First-principles data

According to PBEsol, MnFeCoNi [#160] (+1.5% biaxial strain in the (0001) plane) has a cell parameter a of 2.474 angstrom, a c of 23.99 angstrom, a crystallographic density Dx of 8.945 g/cm^3, a mean distance to the closest neighbouring atom of 2.433 angstrom, a minimum first-shell distance around Fe of 2.474 angstrom and a longest Fe bond length in the first coordination shell of 2.485 angstrom.
According to SOGGA, SrLi2Ni [Cmcm] has a volume per atom of 21.5 Å³ per atom.
According to r2SCAN, BaLaFeTaO6 [#8] has a volume per atom of 13.3 Å³ per atom.
At the BLYP level, Ti3Co2Cu2Al [#25] shows a density of states within about 0.2 eV of the Fermi energy of 0.998 states/eV per atom, a spin polarization near the Fermi level of -7.47 % and a largest single-site spin moment (m_max) of 0.427 μB.
At the vdW-DF-cx+SOC level, HgMnH6 [C2/m] shows a magnetization M of 0.37 μB/atom.
According to r²SCAN+D3(BJ), ZrPt4Se8Te2 [#156] (on the lattice of VPt4Se8Te2) has a bulk modulus K of 55 GPa.
At the rev-vdW-DF2 level, ordered Ga0.5Al0.5Sb [#186] shows a formation energy from the elements of 0.05 eV atom⁻¹.
At the AM05 level, MnPtNi4 [#65] shows a calculated band-gap energy of 0.00 eV.
According to MACE-MPA-0+D3(BJ) (machine-learned potential), SO2 [#41] (+2% uniaxial strain along [010]) has a volume per atom of 19.6 Å³ per atom. Experiment gives unstrained SO2 (Aea2) a volume of 18.45 Å³/atom (143 K, diffraction).
At the AM05 level, Zr8CuNiGa2 [#89] (remark: doubtful: it includes the strain energy of another functional's geometry) shows a formation energy from the elements of -0.33 eV atom⁻¹.
At the SOGGA11 level, FrRb2VTe4 [#121] shows a CBM effective mass of 1.47 m_e.
According to LDA, MoMnFeZn [#216] (-4.5% biaxial strain in the (001) plane) (remark: doubtful) has a volume per atom of 11.6 Å³ per atom.
According to PBEsol, Ti3Co2Si3 [#63] has a formation energy from the elements of -0.84 eV atom⁻¹.
According to r2SCAN, Ga5Al2As3Sb4 [R3m] (on the lattice of Ga5Al2P3Sb4) has a mean distance to the closest neighbouring atom of 2.501 angstrom and a mean bond length between the As site and its 4 nearest neighbours of 2.482 angstrom.
At the r2SCAN level, TaCo6Ti5 [Cmmm] shows a density of states within about 0.4 eV of the Fermi energy of 0.681 states/eV per atom, a spin polarization near the Fermi level of 68.40 % and a largest single-site spin moment (m_max) of 1.421 μB.
At the HSE06 level, Cu2ZnSiTe2Se2 [#42] (at 8 GPa) shows a calculated minimum direct band gap of 1.211 eV.
According to r2SCAN, Cu7Cd [#225] (at 10 GPa) has a cell parameter a of 7.237 angstrom, a crystallographic density Dx of 9.765 g/cm^3, a mean distance to the closest neighbouring atom of 2.559 angstrom, a minimum first-shell distance around Cu of 2.559 angstrom, a longest Cu bond length in the first coordination shell of 2.559 angstrom and a volume change of -5.832 %.
According to LDA, CaFeO2 [P4/mmm] has a density of states within about 0.2 eV of the Fermi energy of 0.480 states/eV per atom, an average electron speed at the Fermi level of 3.538 10⁵ m/s, a spin polarization near the Fermi level of -60.53 % and a largest single-site spin moment (m_max) of 2.707 μB.
According to SevenNet-0 (machine-learned potential), Pd2Ni12CuAg [Cmmm] (remark: without LO-TO splitting) has an ω_max(Γ) of 266 cm⁻¹.
According to LDA+SOC, WAl5 [#155] (+2% biaxial strain in the (10-10) plane) has a volume per atom of 15.2 Å³ per atom.
At the PBEsol level, B1 InP (-1.5% biaxial strain in the (001) plane, other dimensions held) shows a density of states within about 0.2 eV of the Fermi energy of 0.503 states/eV per atom, an average electron speed at the Fermi level of 7.661 10⁵ m/s, a strain energy Es of 6.433 meV atom⁻¹ and an average in-plane stress (tensile positive) of -3.424 GPa.
According to r2SCAN, Ta2Ti5 [C2/m] has a mean first-shell distance ⟨R⟩ for the Ti site of 2.943 angstrom.
According to r2SCAN, Ta5Al [#65] has a longest Ta bond length in the first coordination shell of 3.443 angstrom.
According to v2-sregTM, Sn3HfS3Se5 [#156] has a CBM effective mass of 0.50 m_e.